Simulation summary

Task: estimate the r²SCAN result for Li4Ga2RhTi4IrO16 (P2_1).
Answer: formation energy -2.45 eV/atom

Task: estimate the PBEsol result for Zr5CSb3 (P63/mcm).
Answer: volume 19.4 Å³/atom

Task: estimate the r²SCAN+U result for Ni2O3 (C2/m).
Answer: largest atomic moment 1.65 μB, magnetisation 0.00 T and lead of parallel spins over the best other order -64 meV per magnetic atom

Q: What does r²SCAN give for ThMgSbN (P6_3mc)?
A: The net magnetic moment is 0.00 μB/atom.

Task: estimate the HSE06+D3 result for Cu3AsS4 (Pmn21).
Answer: formation energy -0.28 eV/atom
When it is measured, the formation enthalpy is -172.2 kJ/mol (powder, 298 K, EMF).

Q: What does the study of doping limits (r²SCAN, against HSE06's band edges) give for Cs2ZnTiS4 (Fddd)?
A: The p-type doping limit above the valence-band top is 0.13 eV and the n-type doping limit below the conduction-band bottom is 0.06 eV.

Task: estimate the r²SCAN result for Ti2Fe3Sn (P-3m1).
Answer: formation energy -0.16 eV/atom

Q: What does r²SCAN+rVV10 give for Cd30InRuTe24Se8 (Cmm2)?
A: The formation energy is -0.51 eV/atom.